DFT results

[PBEsol] B2 VRu in Pm-3m: near-Fermi-level density of states (DOS, window half-width ≈ 0.2 eV) = 1.593 states/eV per atom, avg. Fermi velocity vF = 3.049 10⁵ m/s
[LDA] Zr4PbGe in Imma (remark: doubtful: it includes the strain energy of another functional's geometry): E_form = -0.47 eV atom⁻¹
[PBEsol+D3] K4H2ClBr in P2/m, No. 10, biaxial ε∥ = -3%, (001) plane: minimum optical phonon frequency ω_min at the Γ point (imaginary modes negative) = 52.35 cm-1
[r²SCAN] fergusonite LaNbO4, -1.6% uniaxial strain parallel to [001]: length of lattice vector a = 7.318 angstrom, cell length b = 11.57 angstrom, unit cell dimension c = 5.154 angstrom, density = 5.900 g/cm^3, average nearest-neighbor distance = 1.973 angstrom, distance from niobium to the closest atom in its first coordination shell = 1.852 angstrom [experiment: LaNbO4 (monoclinic fergusonite, C2/c): a = 5.558, b = 11.529, c = 5.201 Å (300 K, I2/a setting, powder XRD, on the paper's own axes); unstrained LaNbO4 (monoclinic, C2/c): density 5.906 g/cm³ (powder, X-ray density, XRD unit cell)]
[r2SCAN+D4] SrAg2O2 in I4_1/amd, No. 141: average electron effective mass = 0.87 mₑ
[r²SCAN] Rb2TiCl2Br4 in C2/m: minimum optical phonon frequency ω_min at the Γ point (imaginary modes negative) = 23.51 cm-1, average ε∞ = 3.610, direction-averaged n(0) = 1.900
[HSE06] NiAg2In in I4/mmm, No. 139: near-Fermi-level density of states (DOS, window half-width ≈ 0.2 eV) = 0.322 states/eV per atom
[r²SCAN] Y2Mn3RuSi4 in C222, No. 21: E_form = -0.73 eV atom⁻¹
[PBEsol] SnFe3Ge2 in P6/mmm, No. 191, -1.5% uniaxial strain parallel to [11-20]: minimum optical phonon frequency ω_min at the Γ point (imaginary modes negative) = 87.75 cm-1
[r²SCAN] LaMgZn2Al2 in P-3m1, No. 164: theoretical band gap Eg = 0.00 eV
[TASK] SiTe2 in I-42d: theoretical minimum direct band gap = 2.385 eV
[LDA] Zr2TiRh3 in P4/mmm: E_form = -0.76 eV atom⁻¹
[GW (G0W0 from HSE06)] ordered In0.2Ga0.4Al0.4N in Cm, No. 8: theoretical minimum direct band gap = 3.259 eV
[MACE-MPA-0 (machine-learned potential)] YScGe2O7 in C2, -1.6% biaxial strain in the (001) plane: total energy per atom referenced to zero strain = 4.041 meV per atom, mean in-plane stress σ∥ (positive = tensile) = -3.032 GPa
[HISS] W3Hg in Pm-3n, on the lattice of Ta3Hg: minimum optical phonon frequency ω_min at the Γ point (imaginary modes negative) = 15.81 cm-1
[PBEsol] AgCuZnSiSe4 in I-4, No. 82: atomic volume = 22.1 A^3/atom
[r²SCAN] ZrTi2Pt3Si3 in P3m1, No. 156, biaxial ε∥ = +1%, (0001) plane: atomic volume = 17.8 A^3/atom
[PET-OMAD-S (machine-learned potential)] ordered NbSe0.25S0.75 in P-6m2, No. 187: E_form = -0.99 eV atom⁻¹
[GAM] YAu2Si2 in I4/mmm, +6.75% shear strain between [110] and [001] (remark: without LO-TO splitting): highest optical phonon frequency at Γ = 517 cm-1
[DD-r2SCANH] Sr5SeS3Te in Cm: theoretical band gap Eg = 3.78 eV
[LDA] IrRhZnAl in F-43m, No. 216 (remark: without LO-TO splitting): highest optical phonon frequency at Γ = 328 cm-1
[PET-OMat-S (machine-learned potential)] Sc2CoGa in P4/mmm, No. 123: atomic volume = 17.2 A^3/atom
[PET-OMat-S (machine-learned potential)] ordered Sn0.25Si0.25Ge0.5 in P-4m2, No. 115, (001) in-plane biaxial strain of -2.25%, no out-of-plane cell relaxation: total energy per atom referenced to zero strain = 10.91 meV per atom, mean in-plane stress σ∥ (positive = tensile) = -3.160 GPa
[PBEsol] LaAgOSe in P4/nmm, No. 129, -1% uniaxial strain parallel to [001] (remark: without LO-TO splitting): highest optical phonon frequency at Γ = 425 cm-1
[PBE0] Ca4N2HCl in R-3m, No. 166: theoretical band gap Eg = 4.00 eV
[GW (G0W0 from r2SCAN)] Cu2SiS3 in Cmc21: theoretical band gap Eg = 1.98 eV [experiment: Cu2SiS3 (Cc): band gap 2.56 eV (powder)]
[PBEsol] Al2SSe2 in Imm2, No. 44: total (electronic + ionic) dielectric constant = 8.8
[PBEsol] ordered Hf0.5Zr0.5RhSb in R3m, No. 160: Debye temperature from elastic wave velocities = 324.4 K
[PBEsol] ZrWIr6 in P-6m2, No. 187 (remark: without LO-TO splitting): highest optical phonon frequency at Γ = 246 cm-1
[SevenNet-0 (machine-learned potential)] Ga6P3NSb2 in Cm: E_form = -0.17 eV atom⁻¹
[MACE-MPA-0 (machine-learned potential)] ordered Al1.5In0.5S3 in Cm, No. 8, biaxial ε∥ = +1%, (001) plane: atomic volume = 26.6 A^3/atom
[BEEF-vdW] ordered Sr1.5Ca0.5Zn in P4/mmm, No. 123: near-Fermi-level density of states (DOS, window half-width ≈ 0.2 eV) = 0.879 states/eV per atom